{"compound": "monoclinic CuFe₂Sn₂O₁₀H₄", "space_group": "P2₁/c, #14", "method": "PBE0", "cell volume per atom [A^3/atom]": 9.2}
{"compound": "CaNi4Sn2", "space_group": "I4/mcm", "method": "r2SCAN+rVV10", "net magnetic moment μ [μB/atom]": 0.00}
{"compound": "cubic Ti₄ON₃", "space_group": "Pm3̄m, #221", "method": "DFT-PBE", "shear elastic modulus [GPa]": 163, "Young modulus [GPa]": 405}
{"compound": "monoclinic LuLiO₂", "space_group": "P2₁/c, #14", "method": "DFT-HSE06", "theoretical direct band gap [eV]": 6.05, "ρ [g/cm3]": 8.48, "decomposition energy (negative if stable) [meV/atom]": 54}
{"compound": "hexagonal NiScAs", "space_group": "P6̄2m, #189", "method": "DFT-PBE", "ρ [g/cm3]": 6.40, "decomposition energy (negative if stable) [meV/atom]": 33, "cohesion energy [eV/atom]": 4.93, "density of states at the Fermi level [per eV per atom]": 0.34}
{"compound": "Y3Ir2Pt2Ga4", "space_group": "Immm", "method": "DFT-PBE", "E_f [eV/atom]": -0.91}
{"compound": "trigonal TiCl₂", "space_group": "P3̄m1, #164", "method": "DFT-HSE06", "cell volume per atom [A^3/atom]": 26.5}
{"compound": "trigonal MnLiGeF₇", "space_group": "P3, #143", "method": "a learned potential, harmonic, on a structure that the potential relaxed and DFT didn't", "wavenumber of the lowest-lying q = 0 optical phonon computed with an ML potential (negative for an unstable mode) [cm-1]": 53, "ML-potential frequency of the top Gamma-point phonon excluding the LO shift [cm-1]": 699, "lowest cell-doubling zone-boundary phonon frequency (MLIP, imaginary modes shown as negative) [cm-1]": 30, "MLIP minimum phonon frequency ω_min (negative if imaginary, otherwise 0) [cm-1]": 0, "maximum phonon frequency (machine-learning potential) [cm-1]": 701, "MLIP-predicted mean phonon wavenumber [cm-1]": 320}
{"compound": "rhombohedral SnCaN₂", "space_group": "R3̄m, #166", "method": "r2SCAN+rVV10", "theoretical E_g [eV]": 2.20, "lab value": "band gap 2.3 eV (UV-vis diffuse reflectance)"}
{"compound": "orthorhombic Fe₃Sr₂As₄", "space_group": "Ibam, #72", "method": "DFT-r2SCAN", "E_f [eV/atom]": -0.65}
{"compound": "monoclinic TiAs₂SeS₄", "space_group": "C2, #5", "method": "vdW-DF-cx", "ρ [g/cm3]": 3.87, "decomposition energy (negative if stable) [meV/atom]": 58}
{"compound": "rhombohedral CdCN₂", "space_group": "R3̄m, #166", "method": "PBEsol, harmonic", "lowest non-acoustic phonon frequency at Γ using the PBEsol functional (negative values denote imaginary modes) [cm-1]": 189, "highest Γ-point phonon frequency without LO-TO splitting (PBEsol) [cm-1]": 2016, "lowest phonon frequency at cell-doubling q-points (PBEsol, negative if imaginary) [cm-1]": 37, "PBEsol frequency of the most unstable phonon mode (negative, or 0 if no mode is unstable) [cm-1]": 0, "maximum phonon frequency (PBEsol) [cm-1]": 2190, "average phonon wavenumber in GGA-PBEsol [cm-1]": 509}
{"compound": "triclinic Mn₃LiO₆", "space_group": "P1, #1", "method": "r2SCAN+U", "E_f [eV/atom]": -1.98}
{"compound": "tetragonal BaP₄", "space_group": "I4̄m2, #119", "method": "DFT-HSE06", "theoretical E_g [eV]": 0.80}
{"compound": "monoclinic Cr₂OCl₂", "space_group": "C2/c, #15", "method": "r2SCAN+U", "ρ [g/cm3]": 3.33, "decomposition energy (negative if stable) [meV/atom]": 74}
{"compound": "TeSeO4", "space_group": "P21", "method": "r2SCAN+rVV10", "net magnetic moment μ [μB/atom]": 0.00}
{"compound": "RuVF6", "space_group": "R-3", "method": "r2SCAN+rVV10", "cell volume per atom [A^3/atom]": 11.9}
{"compound": "Mo2S2ICl", "space_group": "Imm2", "method": "HSE06+D3", "E_f [eV/atom]": -0.86}
{"compound": "orthorhombic Ga₂PdDy", "space_group": "Cmcm, #63", "method": "DFT-PBE", "remark": "4f moments left out", "net magnetic moment μ [μB/atom]": 0.00}
{"compound": "tetragonal Ga₂Eu₃O₇", "space_group": "I4/mmm, #139", "method": "DFT-r2SCAN", "net magnetic moment μ [μB/atom]": 1.58}
{"compound": "tetragonal Fe₂CoBa₂O₇", "space_group": "P4̄2₁m, #113", "method": "r2SCAN+U", "ρ [g/cm3]": 4.73, "decomposition energy (negative if stable) [meV/atom]": 63}
{"compound": "trigonal Cd₂Li₃CsSe₄", "space_group": "P3m1, #156", "method": "DFT-r2SCAN", "theoretical E_g [eV]": 1.54}
{"compound": "rhombohedral YO₃H₃", "space_group": "R3c, #161", "method": "r2SCAN+rVV10", "net magnetic moment μ [μB/atom]": 0.00}
{"compound": "rhombohedral MgCa₄O₅", "space_group": "R3̄m, #166", "method": "r2SCAN+U", "E_f [eV/atom]": -3.19}